Calculated properties

orthorhombic In₂BrI (110) surface [Amm2], film thickness 9.8 Å; DFT-HSE06; calculated min. direct gap 1.966 eV
matlockite PbFCl; DFT-PBEsol; calculated min. direct gap 3.311 eV; vs experimental value: band gap 5.2 eV (single crystal, reflection spectroscopy)
orthorhombic GeSiO₄ (010) surface [Cmmm], film thickness 9.2 Å; DFT-PBE; calculated min. direct gap 1.702 eV
YScInN3 [Imm2]; DFT-PBE; calculated min. direct gap 1.537 eV
wurtzite ZnTe (112̄0) surface, film thickness 8.7 Å; HSE06@PBE; calculated min. direct gap 2.793 eV; vs experimental value: ZnTe (P63mc): optical gap 3.13 eV (nanostructure, 1.5 nm, (11-20) face, UV-Vis absorption)
KCl, (110) thin film, approximately 9 Å thick; DFT-r2SCAN; calculated min. direct gap 5.222 eV
monoclinic ZrHfS₄ [P2/m]; DFT-HSE06; calculated min. direct gap 1.666 eV
GeP [C2/m], sheet, 3 layers; r2SCAN+rVV10; calculated min. direct gap 0.993 eV; vs experimental value: bulk GeP (C2/m): band gap 0.9 eV
rutile TiO2 [P42/mnm], (100) surface, 9.2 Å film; PBE+U; calculated min. direct gap 2.828 eV; vs experimental value: bulk TiO2 (rutile, P42/mnm): smallest direct gap 3.2 eV
orthorhombic HInO₂ (100) surface [Pmn2₁], film thickness 4.9 Å; PBE0@PBE; calculated min. direct gap 4.000 eV; vs experimental value: HInO2 (Pmn21): optical gap 3.7 eV (at an unstated temperature, by diffuse reflectance, on a powder)
monoclinic AlGaS₃ (010) surface [Cc], film thickness 9.6 Å; HSE06@PBE; calculated min. direct gap 3.126 eV
rutile-type ZnF₂ (110) surface, film thickness 13.6 Å; TPSS; calculated min. direct gap 3.364 eV; vs experimental value: bulk ZnF2 (P42/mnm): band gap 7.0 eV